compound, space group, system, method, remark, result, observed
Cu3Co2ScO6, "P63/mcm, #193", -, r2SCAN+U, -, shear modulus 59 GPa; Young's modulus 160 GPa, -
MgSnSbAs, "I212121, #24", "wavelength: 850, thickness: 1000, diameter: 20, bias: 1, gap: HSE06, bands: hse06, electron mobility: 4241, hole mobility: 324", "a photodiode's simulation (drift-diffusion from r2SCAN and HSE06, with an input set by hand)", with an input set by hand, photodiode bandwidth 41.77 GHz; quantum efficiency at 850 nm 98 %; bandwidth-efficiency product 41.08 GHz; saturation current density 3435.0 A/cm², -
HfTi3NbN5, "Cm, #8", -, r²SCAN, -, density 7.87 g/cm³; cohesive energy 6.85 eV/atom; states at Fermi level 0.303 per eV per atom, -
lead metastannate, "P63mc, #186", temperature: 300, "Boltzmann equation in PET-MAD, on a structure that the potential relaxed and DFT didn't", -, share of the lattice thermal conductivity that is tunnelling between modes at 300 K by the Boltzmann equation in a learned potential 3.30 %; share of the heat-carrying phonons' scattering that is by four-phonon collisions at 300 K by the Boltzmann equation in a learned potential 8.2 %; free path beyond which half of the heat is carried at 300 K by the Boltzmann equation in a learned potential 37.7 nm; lattice thermal conductivity along a at 300 K by the Boltzmann equation in a learned potential 2.69 W/(m K); lattice thermal conductivity along b at 300 K by the Boltzmann equation in a learned potential 2.69 W/(m K); lattice thermal conductivity along c at 300 K by the Boltzmann equation in a learned potential 11.77 W/(m K), -
Au2Cr3Hf4Si3O24, P1, -, r²SCAN, -, net moment 0.00 μB per atom, -
rhombohedral Lu6MoO12, "R-3, #148", -, r²SCAN, -, bulk modulus 164 GPa, -
Zn2SnAs2Se, "I-4m2, #119", -, r²SCAN, -, volume 24.4 Å³ per atom, -
(013)-oriented NbNiIr surface, "Pnma, #62", spin polarization neglected, r²SCAN, -, surface energy 2.29 J/m², -
NdTh4As5, "I4/m, #87", -, r2SCAN+rVV10, -, volume 27.0 Å³ per atom, -
AlTi2AsO8, "I-42d, #122", -, HSE, -, calculated least direct gap 4.03 eV; calculated band gap with spin-orbit coupling 4.02 eV; density 4.24 g/cm³; energy above competing phases 64 meV/atom, -
L12 Fe3Ge, -, -, r²SCAN, -, largest atomic moment 2.73 μB; magnetisation 1.85 T; size of the spin polarisation at Fermi level 19 %; lead of parallel spins over the best other order 156 meV per magnetic atom, "ordered moment = 2.2 μB (for Fe, by magnetisation measurements), net moment = 1.65 μB/atom (by magnetisation measurements)"
Hf2InC, R-3m, -, r²SCAN, -, shear modulus 94 GPa; Young's modulus 229 GPa, -